Simulation summary

According to PBEsol, antiperovskite Fe3NNi (under 1.5 GPa) has a magnetic moment per atom of 1.48 μ_B/atom. Experimentally, Fe3NNi (Pm-3m) at ambient pressure has a saturation moment per atom of 1.43 μB (powder). At the HSE06@PBE level, Al2InN3 in No. 156 shows a calculated smallest direct gap of 2.186 eV. At the HSE06 level, ZnSnBr6 in R-3 shows a calculated electronic band gap of 1.79 eV. According to PBE, MnFeNi2 in C2/m (remark: not the ground state) has an a of 8.404 Å, a lattice constant b of 2.503 Å, a c lattice constant of 4.345 Å, a density of 8.414 g cm⁻³, a mean nearest-neighbor separation of 2.501 Å and an angle β between the conventional lattice vectors a and c of 99.80 deg. At the MS2 level, Al8P3As5 in Pm (-2.4% uniaxial strain along [001]) shows an orientationally averaged effective hole mass (harmonic average) of 0.333 m_e. At the PBE+D3(BJ) level, B5GaN5P in No. 38 shows an electron band mass of 0.48 m_e. At the PBEsol level, ordered BaCuP0.5Sb0.5 in No. 187 (+1% (0001) biaxial strain) shows an a of 4.391 Å, a c lattice constant of 9.274 Å, a density of 5.947 g cm⁻³, a mean nearest-neighbor separation of 2.804 Å, a min. Cu–1NN distance of 2.535 Å and a maximum distance from Cu to its first-shell neighbors of 2.535 Å. According to B3LYP, hexagonal O2SY2 has a calculated electronic band gap of 4.60 eV. In experiments on O2SY2 (P-3m1), the band gap is 4.7 eV. At the PET-OMAD-S (machine-learned potential) level, AsIn3Sb2 in No. 44 ((001) biaxial strain, ε∥ = +2.25%, ε⊥ = 0) (remark: without LO-TO splitting) shows a maximum zone-center phonon frequency (no LO-TO splitting) of 194 cm^-1. At the PBEsol level, In4Sb3I3 in P2/m shows an electronic DOS g(EF) of 0.334 states/eV per atom. According to PBEsol, Co3O6PdPt2 in No. 12 ((001) biaxial strain, ε∥ = +2.4%, ε⊥ = 0) has a calculated electronic band gap of 0.00 eV. According to PBE+U, Na3Sr2VO6 in Fddd has a maximum atom-resolved spin moment of 0.000 Bohr magnetons. According to PET-OMAD-S (machine-learned potential), hcp Cu (-1% (0001) biaxial strain) (remark: without LO-TO splitting) has a maximum zone-center phonon frequency (no LO-TO splitting) of 255 cm^-1. According to MACE-MPA-0 (machine-learned potential), ordered Ge0.75Si0.25 in No. 186 has a cell volume per atom of 22.6 A^3/atom. At the LDA (VWN) level, Ni in Fm-3m shows a magnetic moment per atom of 0.58 μ_B/atom. In the lab, Ni (Fm-3m) shows a saturation moment per atom of 0.6 μB (bulk value). At the MACE-MPA-0 (machine-learned potential) level, GaInO3 in No. 161 shows a bulk modulus K of 162 GPa. According to PBEsol, Co2RhRu in No. 65 (+0.8% (001) biaxial strain) has a cell volume per atom of 11.9 A^3/atom. At the WC level, CoGe in No. 221 (using the CoFe cell parameters) shows an electronic density of states near the Fermi level (within about 0.2 eV) of 0.872 states/eV per atom, an average electron speed at the Fermi level of 2.824 10⁵ m/s, a spin polarisation in the vicinity of the Fermi level of -51.66 % and a maximum atom-resolved spin moment of 0.535 Bohr magnetons. According to PBE+D3(BJ), 1T-PtTe2 has a bulk modulus K of 73 GPa. According to PBEsol, AlBaSn in No. 187 (using the BaAlGe cell parameters) has an electronic density of states near the Fermi level (within about 0.2 eV) of 0.527 states/eV per atom, an average electron speed at the Fermi level of 4.639 10⁵ m/s, a G_Hill of 39.68 GPa, a VRH Young's modulus of 100.8 GPa, a C11 of 156.7 GPa and a C12 of 79.44 GPa. At the LDA level, TaSbO5 in I4mm shows an electron band mass of 0.91 m_e. According to PBEsol, WNbAl6 in P4/mmm has a cell volume per atom of 15.2 A^3/atom. At the LDA (VWN) level, CuO2Sn in No. 99 (under 4 GPa) shows an electronic density of states near the Fermi level (within about 0.2 eV) of 0.517 states/eV per atom and an average electron speed at the Fermi level of 3.182 10⁵ m/s. At the rev-vdW-DF2 level, a sheet of HfS2 shows an ionisation energy of 6.64 eV. According to PBEsol, a 2D sheet of Cl2Ni has an ionisation energy of 6.30 eV. According to EAM (force field), L10 FeNi in P4/mmm has a frequency of the lowest Γ-point optical mode (negative values denote imaginary frequencies) of 199.9 cm^-1. At the PBE+D3(BJ) level, InGaSeTe in R3m (+1% biaxial strain in the (0001) plane) shows a frequency of the lowest Γ-point optical mode (negative values denote imaginary frequencies) of 43.22 cm^-1. According to PBE+U, MnO6Se2 in No. 14 has a maximum atom-resolved spin moment of 3.150 Bohr magnetons. According to PBEsol, O6PbSrTi2 in No. 123 ((001) biaxial strain, ε∥ = -3%, ε⊥ = 0) (remark: doubtful) has an electron band mass of 0.58 m_e. At the PBE level, wurtzite CdS in No. 186 (+1.6% (0001) biaxial strain) shows a strain energy of 3.204 meV atom⁻¹ and a mean in-plane stress σ∥ (positive = tensile) of 1.393 GPa. At the SevenNet-l3i5 (machine-learned potential) level, GeSiSn in No. 12 (+1% (001) biaxial strain) shows a cell volume per atom of 26.0 A^3/atom. According to PBEsol, ordered MgSi0.25Ge0.75N2 in No. 1 (remark: doubtful: it includes the strain energy of another functional's geometry) has a ΔEf of -0.86 eV/atom.